DFT results

According to LDA, InBP2 (11-20) in R3m, No. 160 (7.2 Å film) has an electron affinity χ of 4.70 eV.
Experiment gives GaSe (P63/mmc) a band gap of 3.5 eV (film, doped, 1 layer, 77 K, scanning tunnelling spectroscopy). According to HSE06, a sheet of β-GaSe in P63/mmc, No. 194 (2 layers) has a calculated E_gap of 2.37 eV.
At the PBE level, tetragonal Fe2BaAs2 (101) in I4/mmm, No. 139 (7.6 Å film) (remark: doubtful) shows a surface energy γ of 1.05 J/m².
Experimentally, ScNbO4 (P2/c) has an optical gap of 4.8 eV (from a fit with excitons, not a Tauc plot, at room temperature, by diffuse reflectance, on a powder). At the PBE level, wolframite-type ScNbO4 in P2/c shows a calculated E_gap of 3.51 eV.
Experiment gives bulk Sn (α) a band gap of 0.0 eV (0 K, direct). According to PBE, the (0001) surface of Sn in P63/mmc (7.5 Å film, hydrogen-capped) has a calculated E_gap of 0.19 eV.
According to WC, ordered Sn0.2Ge0.8 in C2/m, No. 12 has a N(E) within ~0.4 eV of EF of 0.054 states/eV per atom.
According to PBEsol, ordered Si0.5Sn0.5 (010) in Amm2, No. 38 (12.7 Å film, hydrogen-capped) has a distance between the slab's top and bottom atomic planes, not counting H of 12.59 Å and a minimum interatomic distance excluding H atoms of 2.349 Å.
At the r²SCAN level, Ta4LiNa3O12 in R32, No. 155 shows a heat of formation of -2.92 eV per atom.
At the PET-OMat-S (machine-learned potential) level, ordered In0.2Al0.8Sb in R3m, No. 160 shows a volume per atom of 31.4 Å^3/atom.
According to PBEsol, a neutral Ge vacancy (next to 3 Ge and 1 Si) in Ge3Si13 in Cm (32-atom cell, Ge-rich) has a formation enthalpy of 2.48 eV.
At the PBE level, marcasite FeTe2 (001) in Pnnm, No. 58 (7.8 Å film) (remark: doubtful) shows a vacuum work function of 4.75 eV.
At the PBE+D3(BJ) level, a sheet of SnGeSSe3 in Cm (1 layer) shows a cleaving energy of 0.37 J/m².
At the r²SCAN level, cubic perovskite MgKF3 shows a calculated E_gap of 8.34 eV.
According to LDA, ZrAs2 (010) in Pnma, No. 62 (3.6 Å film) has a N(E) within ~0.2 eV of EF of 0.410 states/eV per atom.
According to HSE06, a sheet of HfSTe (remark: doubtful) has an electron affinity χ of 4.49 eV.
According to PBE+D3, Bi4ZnCdS8 in I-4 has a directional harmonic mean hole mass ⟨1/mh*⟩⁻¹ of 0.952 m_0 and a Bi2CdS4–Bi2ZnS4 mixing energy (I-42d endmembers as reference) of 4.242 meV atom⁻¹.
According to PBE+D3(BJ), antimony replacing sulfur (SbS) (site 5 of 5) in ordered MoS1.25Se0.75 in P3m1, No. 156 (1 in 15) (remark: doubtful: the moment doesn't fit the electron count, so bands are partly filled on this k-mesh) has a net μ_spin per cell of 0.659 μ_B and a max. atomic spin moment ms of 0.078 μ_B.
At the r²SCAN level, rocksalt HfN (001) (6.7 Å film) shows a nearest-neighbor distance averaged over all atoms of 2.192 Å, an extent of the slab's atomic coordinates along the surface normal of 4.713 Å and a minimum atomic pair distance r_min of 2.119 Å.
At the PBE level, antimony replacing arsenic (SbAs) in ordered GaAs0.25P0.75 in P-43m, No. 215 (1 in 4) (remark: doubtful: it includes the strain energy of another functional's geometry) shows a substitution energy of 0.80 eV.
According to PBE, In3PAsSb (010) in Imm2, No. 44 (10.9 Å film) has a calculated E_gap of 0.54 eV.
According to PBE, Hf substituting for La in rock-salt LaTe in Fm-3m (1 in 16) has a N(E) within ~0.4 eV of EF of 0.767 states/eV per atom.
According to PBE+D3(BJ), InSbSeTe2 in R3m, No. 160 has an a-axis lattice constant of 4.188 Å, a cell length c of 28.61 Å, a theoretical density of 6.542 g/cm^3, a nearest-neighbor distance averaged over all atoms of 2.928 Å and an average interlayer distance d of 9.538 Å.
At the r²SCAN+D3(BJ) level, a sheet of VMoWS6 in Cm, No. 8 (2 layers) shows a cleaving energy of 0.52 J/m².
At the PBEsol level, Al2GaInO6 in R3, No. 146 (remark: doubtful: it includes the strain energy of another functional's geometry) shows a GaAlO3–InAlO3 mixing energy (R32 endmembers as reference) of 3.420 meV atom⁻¹.
According to r²SCAN+rVV10, Mn substituting for V in A15 V3Si in Pm-3n (1 in 24) (remark: doubtful: it includes the strain energy of another functional's geometry) has a substitution energy of -0.04 eV.
According to PBE, Au substituting for Co in TaCo2 in Fd-3m (1 in 16) (remark: doubtful: it includes the strain energy of another functional's geometry) has a substitution energy of 1.43 eV.
At the PBEsol level, RuTiO4 (110) in I41md, No. 109 (4.6 Å film) shows a valence band maximum below the vacuum level of 6.17 eV.
In experiments on AlAgS2 (I-42d), the band gap is 3.19 eV (single crystal, 300 K, thermoreflectance). At the HSE03 level, chalcopyrite AlAgS2 shows a calculated E_gap of 2.88 eV.
According to PBEsol, NiPtMo in Imm2, No. 44 has a volume per atom of 13.5 Å^3/atom.
At the r²SCAN level, a neutral aluminum-site vacancy (VAl) in B2 AlRu in Pm-3m, No. 221 (32-atom cell) shows a N(E) within ~0.4 eV of EF of 0.787 states/eV per atom.
At the PBE level, zirconium replacing tantalum (ZrTa) in θ-TaN (1 in 18) (remark: doubtful) shows a N(E) within ~0.4 eV of EF of 0.141 states/eV per atom.
According to LDA, Ge3Si2C in Imm2 (remark: without LO-TO splitting) has a highest-frequency Γ mode without LO–TO splitting of 785 1/cm.